When the (010) Cd3SSeTe surface (Cm) (6.6 Å film) is calculated with PBE, the mean distance to the nearest neighbour is 2.597 Å, the distance between the film's outermost nuclei is 5.036 Å and the shortest distance between two atoms is 2.495 Å.

We ran RPBE on an I-on-Cl substitution (ICl) in H6AlO4Cl (C2/c) (1 in 4) (remark: doubtful: it includes the strain energy of another functional's geometry) and found that its substitution energy is 1.1 eV.

We ran PBE on Al2PSb (Cm) and found that its shortest distance between two atoms is 2.385 Å.

We ran PBEsol on the (110) surface of FeNiB (Fmmm) (7.1 Å film) and found that its density of states within about 0.2 eV of the Fermi level is 0.828 states/eV per atom, its spin polarisation near the Fermi level is -37.83 % and its largest spin moment on one atom is 2.738 μB.

When pyrite-type ZnSe2 (Pa-3) is calculated with PBE0@PBE, the calculated smallest direct gap is 2.505 eV.

We ran PBE+D3(BJ) on a freestanding sheet of Sc2SeTe2 (R-3m) (3 layers) and found that its cleavage energy is 0.5 J/m2.

We ran WC on a Pb-on-Ga substitution (PbGa) (site 2 of 2) in indium gallium nitride In2GaN3 (Cm) (25% Pb) and found that its calculated gap between filled and empty levels is 0.000 eV.

When a Zn-on-Co substitution (ZnCo) (4-fold site) in cobalt oxide Co5O8 (F-43m) (1 in 10) is calculated with PBEsol (remark: doubtful), the density of states within about 0.4 eV of the Fermi level is 0.647 states/eV per atom and the spin polarisation near the Fermi level is -57.09 %.

We ran BLYP+D3 on a neutral Si vacancy (VSi) in SnGeSi2O8 (Cmmm) (24-atom cell, from the pure elements) (remark: doubtful: it includes the strain energy of another functional's geometry) and found that its formation energy is 12.7 eV.

We ran r²SCAN+D3(BJ) on a freestanding sheet of SbAsP2 (P1) (1 layer) (remark: doubtful) and found that its ionization potential is 3.9 eV.

We ran r2SCAN on Pt2Bi3Sb (R-3) and found that its density of states within about 0.4 eV of the Fermi level is 0.277 states/eV per atom.

As measured, Ni (Fm-3m) has an ordered moment of 0.62 μB (for Ni, neutron scattering). When fcc Ni is calculated with PBE, the density of states within about 0.4 eV of the Fermi level is 1.470 states/eV per atom, the spin polarisation near the Fermi level is -67.82 % and the largest spin moment on one atom is 0.697 μB.

When TaNb3N4 (Imm2) is calculated with PET-MAD-S 1.6 (machine-learned potential), the shear modulus (Hill average) is 178.0 GPa and the Young's modulus (Hill average) is 427.7 GPa.

In experiments on BaS (Fm-3m), a = 6.384 Å and the density is 4.3 g/cm³ (cubic, 293 K). We ran LDA on rock salt BaS and found that its lattice constant a is 6.306 Å, its density is 4.486 g/cm³, its mean distance to the nearest neighbour is 3.153 Å and its shortest distance between two atoms is 3.153 Å.

We ran PBE on a neutral Co vacancy (VCo) (site 1 of 2) in lithium cobalt oxide LiCo2O4 (P2/m) (28-atom cell, from the pure elements) and found that its formation energy is 3.6 eV.

When an As-on-Ge substitution (AsGe) (site 4 of 5) in tin germanide Sn3Ge5 (Pmc2_1) (10% As) is calculated with PBE+SOC, the density of states within about 0.4 eV of the Fermi level is 0.181 states/eV per atom.

When a S-on-N substitution (SN) in willemite-II Si3N4 (1 in 16) is calculated with PBE, the lattice constant a is 6.590 Å, the mean distance from the doped site to its 3 nearest neighbours is 2.153 Å and the change in volume per atom is 4.774 %.

Experimentally, Cu2O (cuprite, Pn-3m) has an electron affinity of 3.3 eV (approximate). When a (111)-oriented surface of cuprite (Cu2O) (4.9 Å film) is calculated with PBEsol, the electron affinity is 4.4 eV.

When a Bi-on-Ge substitution (BiGe) (6-fold site) in hafnium germanide HfGe2 (Cmcm) (5% Bi) is calculated with PBEsol, the density of states within about 0.4 eV of the Fermi level is 0.324 states/eV per atom.

We ran PBEsol on the titanium gallium oxide TiGa3O6 (R3) and found that its calculated band gap is 0.0 eV.

We ran PBEsol on GaAl2P3 (I-4m2) and found that its lattice constant a is 3.862 Å, its lattice constant c is 16.37 Å, its density is 2.946 g/cm³, its mean distance to the nearest neighbour is 2.363 Å and its mean distance from Ga to its 4 nearest neighbours is 2.361 Å.

When a P-on-S substitution (PS) (site 1 of 3) in WReS3Se (P3m1) (16.7% P) is calculated with PBE+D3(BJ), the density of states within about 0.4 eV of the Fermi level is 0.248 states/eV per atom.

We ran r²SCAN+SOC on the (100) β-Sn-type InSb surface (11.6 Å film) and found that its density of states within about 0.2 eV of the Fermi level is 0.338 states/eV per atom.

We ran PW91 on a freestanding sheet of Sb2Te3 and found that its ionization potential is 4.9 eV.

When a (100)-oriented surface of Ni-Cu compound NiCu2 (Immm) (3.7 Å film) is calculated with SevenNet-0 (machine-learned potential), the surface energy is 1.9 J/m2.

When the (110) half-Heusler NiMnSb surface (8.4 Å film) is calculated with PBE, the surface energy is 1.2 J/m2.

We ran HSE03 on a freestanding sheet of SiSSe (P3m1) (1 layer) and found that its calculated band gap is 1.2 eV.

When the (111) vacancy-ordered double perovskite Cs2SnI6 surface (20.0 Å film) is calculated with PBE, the electron affinity is 5.1 eV.

When a film, in (0001) orientation, of Te (about 14 Å thick, with S for the outermost Te) is calculated with PBE, the work function is 5.5 eV.

When CdZnSe2 (P3m1) is calculated with r2SCAN, the volume is 26 Å³/atom.

We ran PBEsol on MoCr2Si6 (C222) and found that its lattice constant a is 4.472 Å, its lattice constant b is 7.702 Å and its lattice constant c is 6.406 Å.

When the (11-20) surface of AlGaO3 (R3c) (9.7 Å film) is calculated with LDA, the electron affinity is 5.0 eV.